First-principles data

[PBE+D3(BJ)] Cd2AsPTe6 in No. 8, -0.75% uniaxial deformation along [010]: longest distance from Te to its first shell of neighbours = 2.575 Å
[GGA-PBEsol] ZrVN2 in No. 44: density of states within about 0.2 eV of the Fermi level = 0.606 states/eV per atom, mean Fermi velocity = 2.034 10⁵ m/s, spin polarisation near the Fermi level = -13.94 %, largest spin moment on one atom = 0.329 μB
[vdW-DF-cx] Cu2PbSnS5 in P3m1: density of states within about 0.2 eV of the Fermi level = 0.673 states/eV per atom
[GGA-PBE] Sr2HfRuO6 in No. 12, -2% equibiaxial strain in (001): volume = 12.9 Å³/atom
[DFT-LDA] KHF2 in No. 140, +2.4% equibiaxial strain in (110): static dielectric constant = 5.5
[DFT-LDA] NaLiNb2O6 in No. 146, -3% uniaxial deformation along [0001]: hole mass (harmonic mean over directions) = 2.914 m_e
[GGA-PBEsol] 2H-ZnS: lattice constant a = 3.783 Å, lattice constant c = 6.212 Å, density = 4.203 g/cm³, mean distance to the nearest neighbour = 2.320 Å, shortest distance from S to its first shell of neighbours = 2.320 Å, longest distance from S to its first shell of neighbours = 2.323 Å [experiment: a = 3.82, c = 6.26 Å (wurtzite 2H, synthetic), density = 4.09 g/cm³ (wurtzite 2H, X-ray density)]
[GGA-PBEsol] In3GaP4 in No. 38, -0.75% equibiaxial strain in (001): electron effective mass = 0.06 m_e
[GFN1-xTB (tight binding)] fluorite-type NiSi2: elastic constant C11 = 96.71 GPa, elastic constant C12 = 97.43 GPa, elastic constant C44 = 18.15 GPa
[GGA-PBE] Sc2GeSiO7 in No. 8, +0.8% equibiaxial strain in (010): electron effective mass = 2.44 m_e
[DFT-LDA] WMo3S3Se5 in No. 156 (remark: doubtful: the gap is so narrow that the bands may be inverted): electron effective mass = 0.61 m_e
[MACE-MPA-0 (machine-learned potential)] InAl4Sb5 in R3m: volume = 31.0 Å³/atom
[GW (G₀W₀@PBE)] SnSiC2 in No. 186, -1% uniaxial deformation along [0001]: computed smallest direct gap = 2.967 eV
[GGA-PBE] rock-salt InN in Fm-3m (remark: doubtful): mean distance to the nearest neighbour = 2.348 Å, mean distance from the In site to its 6 nearest neighbours = 2.348 Å
[GGA-PBEsol] AgGaSeTe in No. 8: density of states within about 0.2 eV of the Fermi level = 0.414 states/eV per atom, mean Fermi velocity = 6.842 10⁵ m/s
[HSE] HfPtSe4 in No. 10, -3.6% equibiaxial strain in (100) (remark: doubtful: the run may have ended in a false, metastable or unconverged electronic or spin state): computed band gap = 0.00 eV
[PBEsol+U] GaTiTaO6 in No. 102: hole mass (harmonic mean over directions) = 1.753 m_e
[WC] HfTiW2Mo2 in No. 44: density of states within about 0.2 eV of the Fermi level = 0.500 states/eV per atom
[GGA-PBEsol] CaFe2PAs in No. 107: density of states within about 0.2 eV of the Fermi level = 0.470 states/eV per atom
[GGA-PBEsol] CuPt-ordered GaAlAs2 in R3m: bulk modulus = 71 GPa
[GGA-PBEsol] Rb2AgInCl6 double perovskite, -1% equibiaxial strain in (001): volume = 27.0 Å³/atom
[GGA-PBEsol] CrNbO4 in No. 31: shear modulus (Hill average) = 56.00 GPa, Young's modulus (Hill average) = 139.1 GPa, largest spin moment on one atom = 2.176 μB [experiment: CrNbO4 (alloy, P42/mnm): shear modulus = 100 GPa, Young's modulus = 253 GPa]
[PBE+U] Fe2Sb3O7 in Cmc21: formation energy = -1.53 eV/atom
[WC] K2NaGaAs2 in Ibam (remark: doubtful): hole mass (harmonic mean over directions) = 0.359 m_e